In2AlP3 (P-3m1), (10-10) surface, 13.2-Å-thick slab
functional: PBEsol
density of states N(E) averaged over approximately EF ± 0.2 eV: 0.266 states/eV per atom

Sb2SSeTe (R3m), sheet, 1 layer
functional: LDA
remark: doubtful
ionization potential (IP): 5.6 eV

TiCrP (P-62m), (10-10) surface, 22.2-Å-thick slab
functional: PBE
remark: doubtful
surface energy per unit area: 2.5 J m-2

TaSiC2 (R3m), neutral Va_Si, 28 atoms/cell
functional: optB86b-vdW
density of states N(E) averaged over approximately EF ± 0.4 eV: 0.277 states/eV per atom

Ge
functional: PET-OMAD-S (machine-learned potential)
isotropic aggregate VP: 4.681 km/s
S-wave velocity of the polycrystalline material: 2.731 km/s
Debye characteristic temperature from elastic data: 318.0 K
experiment: longitudinal speed of sound = 5.4 km/s (low frequency), transverse speed of sound = 3.1 km/s (293 K), Debye temperature = 378 K (diamond cubic, calorimetric, from low-temperature heat capacity)

ordered AlSe0.5S0.5 (Pmn2_1), (100) surface, 3.7-Å-thick slab
functional: LDA
remark: doubtful: it includes the strain energy of another functional's geometry
surface energy per unit area: 0.6 J m-2

Ge3Sn3N8 (P-6)
functional: PBE
volume per atom: 15 Å3/atom

zinc-blende AlAs (F-43m)
functional: HSEsol
computed minimum direct band gap: 2.536 eV
experiment: smallest direct gap = 3.14 eV (zincblende, 300 K, transmission)

CsI3 (Pnma), Ba substituting for Cs, 25% Ba
functional: r²SCAN+rVV10
total spin magnetic moment of the cell: 1 μB
largest single-site spin moment (m_max): 0.348 μB

chalcopyrite CuBS2, (110) surface, 3.6-Å-thick slab
functional: PBE+U
remark: doubtful: it includes the strain energy of another functional's geometry
surface energy per unit area: 0.2 J m-2

ordered GaP0.8As0.2 (Cm), (010) surface, 7.9-Å-thick slab
functional: PBE0@PBE
computed electronic band gap: 2.6 eV
experiment: bulk GaP0.8As0.2 (alloy, F-43m): band gap = 2.2 eV (300 K)

WNb2 (P-3m1), Mn_W, +1% biaxial strain in the (0001) plane (cubic {111}), 1 in 9 substituted
functional: PBE
substitution energy: 0.3 eV